Calculated properties

Task: estimate the LAK result for Hf2SrBaO6 (Fm-3m, No. 225).
Answer: effective mass of electrons 0.49 m_e

Q: What does DFT-PBEsol give for HfSi3CGe3 (Pmm2)?
A: The E_f is 0.12 eV atom⁻¹.

Q: What does PBE0 give for magnesium metagermanate (C2/m, No. 12) (same cell size and shape as MgSiO3)?
A: The computed electronic band gap is 5.67 eV.
In the lab, unstrained MgGeO3 (Pbca) shows an optical gap of 5.68 eV (polycrystal, 295 K, diffuse reflectance).

Q: What does EAM (force field) give for Fe2PtNi (Pmmm) (+1.6% biaxial strain in the (010) plane)?
A: The strain energy is 0.873 meV per atom and the avg. in-plane stress (+ = tension) is 0.511 GPa.

Task: estimate the GLLB-SC result for CuAu-ordered AlInAs2 (P-4m2) (+1.6% uniaxial strain along [110]).
Answer: hole conductivity effective mass (directional harmonic mean) 0.166 m_e

Task: estimate the rVV10 result for hafnium dioxide (P4_2/nmc, No. 137).
Answer: ΔE relative to Pca21 24.50 meV per atom

Q: What does DFT-r2SCAN give for GeSiCSn (P3m1) (remark: doubtful: it includes the strain energy of another functional's geometry)?
A: The E_f is 0.49 eV atom⁻¹.

Q: What does HSE06@PBE give for Au3RbSe2 (P-3m1, No. 164) (under biaxial strain of +2.4% in the (0001) plane)?
A: The computed min. direct gap is 2.521 eV.

Q: What does PET-MAD-S 1.6 (machine-learned potential) give for MoSiC2 (P3m1, No. 156)?
A: The elastic tensor component C44 is 43.12 GPa, the Poisson's ratio ν_H in the Hill approximation is 0.330, the longitudinal sound speed in the polycrystalline material is 7.774 km s⁻¹, the polycrystalline shear wave velocity is 3.918 km s⁻¹ and the Debye temperature from elastic wave velocities is 579.4 K.

Task: estimate the HSE06@PBE result for lithium bismuthate (R-3c, No. 167) (under biaxial strain of -2% in the (0001) plane).
Answer: computed min. direct gap 1.899 eV
In experiments on unstrained LiBiO3 (Pccn), the optical gap is 1.7 eV (diffuse reflectance).

Task: estimate the PBE+U result for V2HgP2O10 (Fdd2, No. 43).
Answer: unit cell dimension a 11.62 Å, b lattice parameter 16.48 Å and cell length c 7.275 Å

Task: estimate the MACE-MPA-0 (machine-learned potential) result for Ga4InN5 (I-4, No. 82).
Answer: Voigt–Reuss–Hill shear modulus 86.37 GPa, modulus of elasticity (Hill average) 216.6 GPa, elastic tensor component C11 238.9 GPa, elastic tensor component C12 87.24 GPa, elastic tensor component C13 114.3 GPa and elastic tensor component C33 212.4 GPa

Q: What does DFT-PBE give for TaNbP2 (Imm2) (-2.4% biaxial strain in the (010) plane)?
A: The unit cell dimension a is 3.253 Å, the b lattice parameter is 3.419 Å, the cell length c is 11.15 Å, the mass density is 8.993 g cm⁻³, the mean nearest-neighbour distance is 2.512 Å and the minimum distance from Ta to its nearest neighbors is 2.527 Å.

Task: estimate the LAK result for olivine lithium ferrophosphate (under biaxial strain of +0.5% in the (001) plane).
Answer: largest local magnetic moment (spin contribution) 3.679 μ_B
When unstrained LiFePO4 (olivine, orthorhombic, Pnma) is measured, the ordered moment is 4.09 μB (for Fe, quoted from earlier work).

Task: estimate the DFT-PBE result for BaSrMg4P4 (P-3m1) (remark: without LO-TO splitting).
Answer: highest Γ-point phonon frequency 355 1/cm

Task: estimate the r2SCAN+D3(BJ) result for tetragonal BiOBr (P4/nmm) (-0.75% uniaxial strain along [100]).
Answer: effective mass of electrons 0.37 m_e

Task: estimate the EAM (force field) result for Cu3NiPt2 (P-3m1, No. 164).
Answer: average volume per atom 12.5 Å^3/atom

Task: estimate the DFT-PBE result for manganese monosulfide (P6_3/mmc, No. 194) (external pressure of 10 GPa).
Answer: unit cell dimension a 3.251 Å, cell length c 5.639 Å, mass density 5.599 g cm⁻³, mean nearest-neighbour distance 2.347 Å, minimum distance from S to its nearest neighbors 2.347 Å and distance from sulfur to the furthest atom in its first coordination sphere 2.347 Å
Measurements on MnS (Fm-3m) at ambient pressure find a density of 3990 kg/m³, or 3.99 g/cm³ (298 K).

Q: What does PET-OMAD-S (machine-learned potential) give for ZrHfN2 (P4/mmm, No. 123)?
A: The Voigt–Reuss–Hill shear modulus is 145.6 GPa, the modulus of elasticity (Hill average) is 366.9 GPa, the elastic tensor component C11 is 437.1 GPa, the elastic tensor component C12 is 224.8 GPa, the elastic tensor component C13 is 101.7 GPa and the elastic tensor component C33 is 564.8 GPa.

Task: estimate the GFN1-xTB (tight binding) result for brookite titania (Pbca, No. 61) (under biaxial strain of +1.5% in the (100) plane).
Answer: strain energy 2.994 meV per atom and avg. in-plane stress (+ = tension) 3.113 GPa

Task: estimate the DFT-PBEsol result for CuSrO2 (P4/mmm, No. 123) (same cell size and shape as CaCuO2).
Answer: bulk modulus B_0 197 GPa

Task: estimate the DFT-PBEsol result for GST124 (R-3m, No. 166) (under biaxial strain of +1% in the (0001) plane) (remark: doubtful).
Answer: electronic DOS in a window of about ±0.2 eV centered on the Fermi energy 0.353 states/eV per atom

Task: estimate the DFT-PBE result for Sn2Hf4SiGeO16 (P-4m2, No. 115) (uniaxial [110] strain of +0.8%).
Answer: computed electronic band gap 3.42 eV

Q: What does DFT-r2SCAN give for CuCrS2 (R-3m)?
A: The hole conductivity effective mass (directional harmonic mean) is 0.590 m_e and the largest local magnetic moment (spin contribution) is 2.806 μ_B.
Measurements on CuCrS2 (R3m) find an ordered moment of 2.37 μB (for Cr, by neutron diffraction).